Simulation summary

rMS-RPBEl run on Cd2Hg2ZnTe5 (R3m) finished: calculated band gap = 0.00 eV
HSE06 run on N2OTaY (#26) finished: volume = 12.5 Å³ per atom
r²SCAN run on In4NP3 (#160), +3% biaxial strain in (0001), no Poisson relaxation finished: energy relative to the unstrained cell = 21.24 meV/atom, mean in-plane stress, positive in tension = 4.600 GPa
r²SCAN run on CsScCdI6 (P312) (remark: doubtful) finished: electron effective mass = 1.18 electron masses
GGA-PBEsol run on Al2CaCd2Se6 (#1), fixed CaMg2Al2Se6 cell finished: calculated band gap = 1.64 eV
GGA-PBEsol run on Al2CuLaZn (#119) finished: elastic constant C33 = 125.2 GPa, elastic constant C44 = 1.76 GPa, Drude plasma energy (mean over directions) = 5.200 eV, Drude plasma energy (in the basal plane) = 5.039 eV, Drude plasma energy (along c) = 5.509 eV, resistivity times mean free path, ρλ (mean over directions) = 12.87 10⁻¹⁶ Ω m²
HSE06 run on Cu2ZnGeSe4 (I-4) finished: formation energy = -0.50 eV per atom
Stillinger-Weber (force field) run on ordered Hg0.5Zn0.5Te (#160) finished: volume = 30.9 Å³ per atom
LDA run on AlF9Sc2 (#164), (0001)-plane biaxial strain: -1.6% finished: calculated smallest direct gap = 6.688 eV
HSE06+BSE run on LuNbO4 (#125) (remark: doubtful) finished: binding energy of the lowest direct exciton = 0.984 eV, refractive index at 589 nm with excitons = 2.209
PET-OMAD-S (machine-learned potential) run on AsIr2SbSe2 (#4), -2.25% [001] uniaxial strain finished: volume = 18.4 Å³ per atom
r²SCAN run on AlLu2Si2 (#71) (remark: without LO-TO splitting) finished: highest zone-center phonon = 394 cm⁻¹
GGA-PBEsol run on MgZn3Te4 (P-43m) finished: volume = 29.3 Å³ per atom
r²SCAN run on AgSbF6 (R-3) (remark: doubtful: it relaxed to a cell whose proportions differ from the given one's by over 8%) finished: bulk modulus = 13 GPa
PET-MAD-S 1.6 (machine-learned potential) run on Ag2AlCu (#99) (remark: doubtful: it relaxed to a cell whose proportions differ from the given one's by over 8%) finished: formation energy = -0.04 eV per atom
HSE06 run on C6Si5Sn (#25) finished: calculated smallest direct gap = 1.815 eV
BEEF-vdW run on ordered Sn0.1Ge0.3Si0.6 (#44), (100)-plane biaxial strain: -1.5% finished: energy relative to the unstrained cell = 5.678 meV/atom, mean in-plane stress, positive in tension = -2.637 GPa
PBEsol+DMFT run on CuF6LiSr (#149) finished: largest lasting moment of a d shell in the paramagnet = 1.791 μB, largest instantaneous moment of a d shell = 1.840 μB
r²SCAN run on zincblende CdS (#216), +1.5% [111] uniaxial strain finished: lattice constant a = 5.895 Å, density = 4.686 g/cm³, mean distance to the nearest neighbour = 2.551 Å, shortest distance from Cd to its first shell of neighbours = 2.551 Å, longest distance from Cd to its first shell of neighbours = 2.557 Å, mean transverse strain = -0.470 %; vs lab value: unstrained CdS (cubic, F-43m): a = 5.825 Å (300 K), density 4.82 g/cm³
PET-OMat-S (machine-learned potential) run on AlInO6SnSr (#146), (11-20)-plane biaxial strain: -2% finished: volume = 14.5 Å³ per atom
MACE-MPA-0 (machine-learned potential) run on Co3CuNiTa (#160) finished: formation energy = -0.02 eV per atom
r²SCAN run on N2OTi2 (#139) (remark: without LO-TO splitting) finished: highest zone-center phonon = 783 cm⁻¹
HSE06 run on ordered Si2.5Ge1.5C (#8) finished: calculated band gap = 0.00 eV
r2SCAN-L run on B2Ir2LuN (#139) finished: density of states within about 0.4 eV of the Fermi level = 0.190 states/eV per atom
r²SCAN run on Cu2S3Si (#36), -3% biaxial strain in (001), no Poisson relaxation finished: energy relative to the unstrained cell = 21.90 meV/atom, mean in-plane stress, positive in tension = -7.150 GPa
optB88-vdW run on CdO3Ti (#161), fixed MgTiO3 cell finished: calculated smallest direct gap = 2.390 eV; vs lab value: unstrained CdO3Ti (Pnma): band gap 2.8 eV (powder, diffuse reflectance)
HISS run on Ag2InGaSSe3 (P1) finished: electron effective mass = 0.15 electron masses
GGA-PBEsol run on HfTi2Zn (#139) (remark: without LO-TO splitting) finished: highest zone-center phonon = 266 cm⁻¹
LDA run on MgLaPt2P2 (P-3m1) finished: calculated band gap = 0.00 eV
HSE06 run on C4NbTaV2 (#25) finished: volume = 9.9 Å³ per atom
MS-B86bl run on CaMgO6ScW (#8) finished: volume = 11.9 Å³ per atom
r²SCAN run on Ba3SSe3Sr (#47) (remark: doubtful) finished: electron effective mass = 0.43 electron masses